Computed values

At the PET-OMat-S+D3(BJ) (machine-learned potential) level, SiSe2 (space group No. 140) shows a volume of 29.3 Å³/atom. Experimentally, SiSe2 (Ibam) has a volume of 28.28 Å³/atom (diffraction).
According to rSCAN, ordered Mg0.5Cd0.5S (space group No. 156) has a volume of 23.9 Å³/atom.
According to PBEsol, chalcopyrite SnCdP2 (+3% biaxial strain parallel to (001)) has a volume of 25.5 Å³/atom.
At the AM05 level, Re5Ga (space group Cmmm) shows a volume of 14.4 Å³/atom.
According to PET-MAD-S 1.6 (machine-learned potential), Al2Lu3Y3N (space group No. 42) has a volume of 23.4 Å³/atom.
According to PET-OMat-S (machine-learned potential), scheelite-type MoBaO4 (space group No. 88) has a volume of 17.4 Å³/atom. In the lab, MoBaO4 (I41/a) shows a volume of 16.67 Å³/atom (298 K, diffraction).
According to HSE06, WHfAg2O6 (space group No. 225) has a volume of 12.5 Å³/atom.
According to PBEsol, ordered Cd0.25Zn0.75O (space group No. 166) (+2% biaxial strain parallel to (0001)) has a volume of 10.8 Å³/atom.